Calculated properties

TaPbPCl (P3m1), sheet, 1 layer by PBE+D3(BJ) -> formation energy per atom -0.53 eV/atom
orthorhombic TaWCN (Pmm2) by DFT-LDA (remark: doubtful: it includes the strain energy of another functional's geometry) -> formation energy per atom -1.00 eV/atom
LaOBiSeS, nanosheet by GGA-PBE -> formation energy per atom -1.76 eV/atom
tetragonal AgAuRe<sub>2</sub>O<sub>8</sub> (I-4) by DFT-LDA (remark: doubtful: it includes the strain energy of another functional's geometry) -> formation energy per atom -1.38 eV/atom
TaNbW2O8 (Cmm2) by r2SCAN meta-GGA -> formation energy per atom -2.44 eV/atom
monoclinic Tl<sub>6</sub>Al<sub>4</sub>Ga<sub>2</sub>S<sub>3</sub>Se<sub>9</sub> (Cm) by PBE+D3(BJ) -> formation energy per atom -0.37 eV/atom
GeSb (Fm-3m) by PET-OMat-S (machine-learned potential) -> formation energy per atom 0.15 eV/atom
LuAl3 (P63/mmc) by PET-MAD-S 1.6 (machine-learned potential) -> formation energy per atom -0.42 eV/atom
monoclinic SbPO<sub>4</sub> (P2<sub>1</sub>/m) by PBE+D3(BJ) -> formation energy per atom -1.95 eV/atom
monoclinic LiCuIn<sub>2</sub>F<sub>8</sub> (C2/m) by MS2 (remark: doubtful: it includes the strain energy of another functional's geometry) -> formation energy per atom -2.17 eV/atom
cubic Nb<sub>3</sub>Sn (Pm-3m) by GGA-PBEsol -> formation energy per atom -0.13 eV/atom; vs observed: NbSn0.3333 (alloy, Pm-3n): formation enthalpy = -21.59 kJ/mol (298 K, Knudsen effusion mass spectrometry at high temperature)
rhombohedral FeCo<sub>2</sub>Ni<sub>4</sub> (R-3m) by GGA-PBEsol -> formation energy per atom 0.00 eV/atom
trigonal Si<sub>3</sub>C<sub>2</sub>Sn (P3m1) by GGA-PBE -> formation energy per atom 0.53 eV/atom
monoclinic As<sub>2</sub>Se<sub>3</sub> (P2<sub>1</sub>/c) by r2SCAN+rVV10 (remark: doubtful: it includes the strain energy of another functional's geometry) -> formation energy per atom -0.14 eV/atom; vs observed: formation enthalpy = -85.9 kJ/mol (at 298 K, by fluorine combustion calorimetry)
epsilon-Ag3Sn (Pmmn) by GGA-PBE -> formation energy per atom -0.03 eV/atom; vs observed: formation enthalpy = -16.7 kJ/mol (ε, 298 K, nominal composition Ag0.744Sn0.256, tin solution calorimetry)
In5GaN3As3 (P31m) by MACE-MPA-0 (machine-learned potential) -> formation energy per atom 0.07 eV/atom
PdPtGeSi (Pmn21) by MACE-MPA-0 (machine-learned potential) -> formation energy per atom -0.56 eV/atom
Ga3AlAs2Bi2 (Cm) by PET-MAD-S 1.6+D3(BJ) (machine-learned potential) -> formation energy per atom -0.19 eV/atom
rhombohedral BiSbTe<sub>3</sub> (R3m) by revPBE+D3(BJ) (remark: doubtful: it includes the strain energy of another functional's geometry) -> formation energy per atom -0.17 eV/atom
tetragonal MgBi<sub>2</sub>O<sub>6</sub> (P4<sub>2</sub>/mnm) by r2SCAN meta-GGA -> formation energy per atom -1.39 eV/atom
Cs4F2ICl (P4/m) by PBE+D4 (remark: doubtful: it includes the strain energy of another functional's geometry) -> formation energy per atom -2.23 eV/atom
orthorhombic Rb<sub>2</sub>SnBr<sub>3</sub>Cl<sub>3</sub> (Fmm2) by GGA-PBEsol (remark: doubtful: it includes the strain energy of another functional's geometry) -> formation energy per atom -1.44 eV/atom
trigonal InGaSe<sub>2</sub> (P-3m1), nanosheet, layer number N = 1 by DFT-LDA (remark: doubtful: it includes the strain energy of another functional's geometry) -> formation energy per atom -0.46 eV/atom
tetragonal Y<sub>3</sub>InP<sub>2</sub>N<sub>2</sub> (P4/mmm) by SevenNet-0 (machine-learned potential) -> formation energy per atom -0.96 eV/atom
orthorhombic In<sub>2</sub>Sc<sub>2</sub>Se<sub>3</sub>Te<sub>3</sub> (Imm2) by PET-OMat-S (machine-learned potential) -> formation energy per atom -0.78 eV/atom
hexagonal WSiC<sub>2</sub> (P6<sub>3</sub>mc) by BLYP (remark: doubtful: it includes the strain energy of another functional's geometry) -> formation energy per atom 0.19 eV/atom
trigonal AlIn<sub>5</sub>P<sub>6</sub> (P31m) by PBE+D3 (remark: doubtful: it includes the strain energy of another functional's geometry) -> formation energy per atom -0.31 eV/atom
CuAgTl2Sn4P8 (C2) by LAK (remark: doubtful: it includes the strain energy of another functional's geometry) -> formation energy per atom 0.02 eV/atom
Ba3SrTa2O9 (P-3m1) by DFT-LDA (remark: doubtful: it includes the strain energy of another functional's geometry) -> formation energy per atom -3.34 eV/atom
monoclinic Cd<sub>3</sub>HgS<sub>4</sub> (Pm) by r2SCAN meta-GGA (remark: doubtful: it includes the strain energy of another functional's geometry) -> formation energy per atom -0.64 eV/atom
W<sub>2</sub>Te<sub>3</sub>S, nanosheet by r2SCAN+rVV10 (remark: doubtful: it includes the strain energy of another functional's geometry) -> formation energy per atom -0.20 eV/atom
monoclinic ZrSnS<sub>2</sub>Se<sub>2</sub> (Pm), nanosheet, layer number N = 1 by DFT-LDA (remark: doubtful: it includes the strain energy of another functional's geometry) -> formation energy per atom -0.90 eV/atom